DFT results

Within DFT-PBEsol, MnFe₂PdNi₂(110) surface (P4mm, No. 99) (film thickness 5.5 Å) is found to have a total magnetic moment per atom of 1.93 μB/atom. Pd substituting for Fe (next to 2 Fe and 6 Si) in Fe2Si (P-3m1) (1 in 24) was studied in SevenNet-l3i5 (machine-learned potential), where its substitution energy E_sub equals 0.60 eV. TiV₃In₂ (Amm2, No. 38) was studied in DFT-PBEsol, where its longitudinal acoustic velocity (polycrystalline average) equals 5.676 km/s, its transverse elastic wave velocity in the polycrystal equals 3.202 km/s and its Debye characteristic temperature from elastic data equals 420.1 K. The point defect In_Ti in CaTiGeO₅ (C2/c, No. 15) (1/4 substitution) was studied in DFT-PBEsol, where its net spin magnetisation per cell equals 1 μB and its highest spin magnetic moment among all atomic sites equals 0.175 μB. Within r²SCAN0, AlB₂P₃ (P3m1, No. 156) is found to have a calculated largest Eg near the Fermi energy of 1.675 eV and a calculated E_LUMO − E_HOMO of 1.675 eV. Within r²SCAN+D3(BJ)-ATM, the point defect S_Br in Cs₂OsCl₅Br (I4mm, No. 107) (1/4 substitution) (remark: doubtful: the cells may differ in a second way, such as a distortion that only some of them made, so their differences needn't come from the stated change) is found to have a density of states within about 0.4 eV of the Fermi energy of 0.264 states/eV per atom and a spin polarization around the Fermi energy of -94.87 %. Within hybrid DFT (HSE06), Zr substituting for Hg in beta-HgS (F-43m) (6.25% Zr) is found to have a calculated largest Eg near the Fermi energy of 0.532 eV and a calculated E_LUMO − E_HOMO of 0.000 eV. As measured, HgS (F-43m) has an optical gap of 0.54 eV (film, absorption edge from transmission and reflection). Within DFT-PBEsol, the point defect C_N (site 3 of 4) in YInGa₄N₆ (Cm, No. 8) (C doping level: 5.56%) is found to have a calculated E_LUMO − E_HOMO of 0.321 eV.